DFT results

1. Mg$_3$Cu$_8$In in Cm, no. 8, neutral missing Mg atom (next to 12 Cu, 1 In and 3 Mg), relative to the pure elements, supercell of 36 atoms: BEEF-vdW (remark: doubtful: it includes the strain energy of another functional's geometry) formation energy E$_f$ 1.32 eV
2. bismuthinite (bismuth sulphide): HSE06+D3 mean atomic volume 25.1 Å^3/atom [experiment: volume 25.36 Å³/atom (diffraction)]
3. D022 VPt$_3$, Ir on the vanadium site, Ir doping level: 20%: PBEsol+DMFT highest long-lived on-site d-electron moment in the paramagnetic (PM) phase 0.559 μB, largest instantaneous d-electron local moment 1.962 μB
4. VW$_2$TaS$_8$ in P3m1, no. 156, neutral interstitial O, 36 atoms/cell: PBEsol+DMFT highest long-lived on-site d-electron moment in the paramagnetic (PM) phase 0.580 μB, largest instantaneous d-electron local moment 1.847 μB
5. rock-salt zirconium(III) nitride: LDA density of states N(E) averaged over approximately E$_F$ ± 0.2 eV 0.334 states/eV per atom, mean magnitude of the group velocity on the Fermi surface 10.18 10⁵ m/s
6. Sr2Ca2Zn3 in R-3m, (0001) surface, 8.8 Å film: HSE06 E$_{vac}$ − E$_F$ 2.42 eV
7. HfZr3Sb2As2 in P3m1, neutral Zr vacancy (site 3 of 3), 32-atom cell, from the pure elements: optB86b-vdW (remark: doubtful: it includes the strain energy of another functional's geometry) formation energy E$_f$ 2.87 eV
8. SrNi$_2$Ge in P6$_3$/mmc, no. 194, neutral Sr interstitial, 32 atoms/cell: PBEsol+DMFT highest long-lived on-site d-electron moment in the paramagnetic (PM) phase 0.066 μB, largest instantaneous d-electron local moment 0.953 μB